DFT results

Task: estimate the r2SCAN result for Hf substituting for Ti in TiTa5 [P21/m] (1 in 4).
Answer: electronic DOS in a window of about ±0.4 eV centered on the Fermi energy 1.342 states/eV per atom

Q: What does r2SCAN give for the point defect Ge_As in Ag3As2K3 [R-3m, #166] (1 in 8)?
A: The M_tot per cell is 1 μ_B and the highest spin magnetic moment among all atomic sites is 0.223 μ_B.

Task: estimate the WC result for the point defect Al_Ni (site 1 of 2) in Ni2P3Zr2 [P-1, #2] (1 in 8) (remark: doubtful: it includes the strain energy of another functional's geometry).
Answer: substitution energy E_sub 0.91 eV

Q: What does optB88-vdW give for a neutral Ni-on-Cr antisite in Ag2NiCr2Se6 [C2/m] (33-atom cell)?
A: The electronic DOS in a window of about ±0.4 eV centered on the Fermi energy is 0.391 states/eV per atom, the spin polarization around the Fermi energy is 2.67 %, the M_tot per cell is 2.886 μ_B and the highest spin magnetic moment among all atomic sites is 2.870 μ_B.

Task: estimate the PBEsol+DMFT result for Ni6Se2Sn(100) [I4mm, #107] (5.5 Å film).
Answer: maximum long-time d-shell magnetic moment in the paramagnetic phase 0.258 μ_B, max. d-shell μ_inst 1.046 μ_B and ratio of the quasiparticle effective mass to the band mass 1.781

Q: What does PBEsol give for B8MnW3 [Pm, #6]?
A: The magnetization M is 0.06 μB per atom.

Q: What does r2SCAN give for Hg2S4Si(101) [I-42m, #121] (10.1 Å film)?
A: The electron affinity χ is 4.39 eV.

Task: estimate the r2SCAN-L result for Sc4HfN4 [R-3m].
Answer: electronic DOS in a window of about ±0.4 eV centered on the Fermi energy 0.367 states/eV per atom

Q: What does r2SCAN give for the (10-10) surface of Sc3Au2CuZn3 [P-62m] (6.1 Å film)?
A: The surface energy per unit area is 1.57 J m-2.

Q: What does HSE06 give for the point defect Ag_Ti in D022 Al3Ti (1 in 16)?
A: The electronic DOS in a window of about ±0.4 eV centered on the Fermi energy is 0.324 states/eV per atom.

Task: estimate the r2SCAN result for the neutral point defect Co_Ir (next to 8 Ir and 5 Si) in CoIr3Si2 [Pmc21, #26] (24-atom cell, from the pure elements).
Answer: E_f 0.11 eV

Q: What does PBEsol+D3 give for Ga substituting for Mg in MgBi2O6 [P42/mnm] (1 in 4) (remark: doubtful: it includes the strain energy of another functional's geometry)?
A: The substitution energy E_sub is 0.73 eV.

Task: estimate the r2SCAN+rVV10 result for V substituting for Sn in Cd2SnO4 [Pbam] (1 in 4).
Answer: substitution energy E_sub -1.75 eV

Q: What does HSE06 give for TaNbNi2Pt2 [Pmm2]?
A: The calculated VBM–CBM gap is 0.00 eV.

Q: What does LDA give for Mg2O8Sn5Zn [Pmm2, #25] (remark: doubtful: it includes the strain energy of another functional's geometry)?
A: The mixing energy relative to Mg3Sn5O8 and Zn3Sn5O8 in the P4mm structure is 0.313 meV per atom.

Q: What does PBEsol+DMFT give for Co2HfSc(110) [P4/mmm, #123] (8.8 Å film)?
A: The calculated VBM–CBM gap is 0.00 eV.

Experiment gives SnO2 (Pbcn) a band gap of 3.74 eV (film, optical transmission).
Q: What does WC give for Au substituting for Sn in α-PbO2-type SnO2 [Pbcn] (12.5% Au) (remark: doubtful)?
A: The calculated widest DOS gap near the Fermi level EF is 0.553 eV.

Task: estimate the HSE12 result for Rh5TiZn2(100) [I4/mmm, #139] (5.9 Å film).
Answer: electronic DOS in a window of about ±0.2 eV centered on the Fermi energy 0.604 states/eV per atom

Q: What does HSE06 give for the point defect N_P in Al4AsPSb2 [Pmm2, #25] (1 in 4)?
A: The calculated widest DOS gap near the Fermi level EF is 0.645 eV and the calculated E_gap (HOMO-LUMO) is 0.645 eV.

Q: What does r2SCAN+SOC give for Rh3W(100) [Pmmn, #59] (10.8 Å film)?
A: The calculated VBM–CBM gap is 0.00 eV.

Task: estimate the PET-MAD-S 1.6 (machine-learned potential) result for Mo8Ta [I4/mmm, #139].
Answer: lowest zone-center optical phonon frequency (negative if imaginary) 101.8 cm⁻¹

Q: What does r2SCAN give for Pb3SeTe2(010) [C2/c, #15] (20.2 Å film)?
A: The average distance from each atom to its closest neighbor is 3.055 Å, the film thickness (nucleus to nucleus) is 18.53 Å and the min. internuclear distance is 2.908 Å.

Task: estimate the SevenNet-0 (machine-learned potential) result for CoInRhSc(110) [F-43m, #216] (8.8 Å film).
Answer: surface energy per unit area 1.42 J m-2

Q: What does HSE06 give for the neutral point defect H_i in BeCd3S2Te2 [R3m, #160] (32-atom cell)?
A: The calculated widest DOS gap near the Fermi level EF is 1.209 eV and the calculated E_gap (HOMO-LUMO) is 0.000 eV.